DFT results

Compound	Symmetry	Case	Theory	Remark	Result	lab value
dhcp palladium	-	+3% equibiaxial strain in (0001)	WC	doubtful	average Fermi velocity 2.078 10⁵ m/s	-
WAs	No. 109	-	SCAN	-	near-Fermi-level density of states (DOS, window half-width ≈ 0.2 eV) 0.550 states/eV per atom; average Fermi velocity 4.586 10⁵ m/s	-
MgCdSe2	No. 160	-1% equibiaxial strain in (10-10)	RPBE	-	calculated lowest direct band-gap energy E_dir 1.322 eV	-
zirconium(IV) sulfide	No. 29	-	PBEsol	-	total-energy difference E − E_P21/c 37.44 meV per atom	-
cubic cesium manganese trifluoride	-	-	r²SCAN	not the ground state	max. atomic spin moment m_s 4.637 μ_B	ordered moment = 4.77 μB (for Mn, 10 K, neutron powder diffraction)
Sn2GeSiO8	R3m	-	LAK	-	calculated band gap 3.33 eV	-
KTaO3	Pm-3m	-4.5% uniaxial strain along [111]	r²SCAN	-	cell volume per atom 12.5 Å³ per atom	unstrained KTaO3 (Pm-3m): volume = 12.69 Å³/atom (298 K, diffraction)
Zn4S3Se	No. 156	[11-20] axis strained uniaxially by +1%	PBEsol	-	electron band mass 0.15 m_0	-
niobium mononitride	No. 109	-	LDA	-	cell volume per atom 10.4 Å³ per atom	NbN (Fm-3m): volume = 10.47 Å³/atom (diffraction)
ZnIn2Te4	I-4	at 3 GPa	PBEsol	doubtful	electron band mass 0.32 m_0	-
TaC	R3m	-	PBE	-	near-Fermi-level density of states (DOS, window half-width ≈ 0.2 eV) 0.344 states/eV per atom; average Fermi velocity 3.207 10⁵ m/s	-
W3MoO12	P4	-2% biaxial strain in the (100) plane	PBEsol	-	energy relative to the unstrained structure 6.601 meV per atom; half-trace of the in-plane stress tensor (compression negative) -4.193 GPa	-
Si2GeN4	No. 11	[100] axis strained uniaxially by -1%	PBE	-	electron band mass 0.50 m_0	-
Sb2Ga3N3As2	R3m	-	rev-vdW-DF2	-	volumetric mass density 6.313 g/cm3; mean nearest-neighbour distance 2.108 Å; a-axis lattice constant 3.185 Å; unit-cell edge length c 57.90 Å; average distance from the Sb site to its first coordination shell 2.175 Å	-
CdI2-type MgBr2	P-3m1	+1% biaxial strain in the (0001) plane	PBE+D3(BJ)	-	cell volume per atom 26.7 Å³ per atom	-
AgAu2	No. 71	-	PET-OMat-S (machine-learned potential)	-	cell volume per atom 17.9 Å³ per atom	-
Ge2SeTe	No. 8	-1% equibiaxial strain in (010)	SevenNet-l3i5 (machine-learned potential)	-	energy relative to the unstrained structure 0.998 meV per atom; half-trace of the in-plane stress tensor (compression negative) -0.622 GPa	-
Ba2TiNbO6	P4/mmm	-	PBE	doubtful: the k-mesh, or the interpolation on it, may be too coarse	near-Fermi-level density of states (DOS, window half-width ≈ 0.2 eV) 0.200 states/eV per atom	-
ZnSe	P3m1	-	GLLB-SC	-	hole eff. mass (directional harmonic avg.) 0.282 m_0	ZnSe (zincblende, F-43m): hole mass = 0.6 m_e
NbNi9Al2	No. 123	-	PET-OMat-S (machine-learned potential)	-	ΔE_f -0.40 eV atom⁻¹	-
RuRh2Co2	No. 139	-	PBE	-	near-Fermi-level density of states (DOS, window half-width ≈ 0.2 eV) 1.135 states/eV per atom; spin polarization near E_F -20.72 %; max. atomic spin moment m_s 1.775 μ_B	-
Al4SbAs2P	No. 111	-	PBE	-	frequency of the lowest Γ-point optical mode (negative values denote imaginary frequencies) 85.04 cm^-1	-
CdCoBr4	-	sheet, +1% biaxial strain in its plane	PBE	-	net spin moment 0.50 Bohr magnetons per atom	-
Ge2SiN4	No. 11	+1.5% equibiaxial strain in (001)	LDA	-	cell volume per atom 11.5 Å³ per atom	-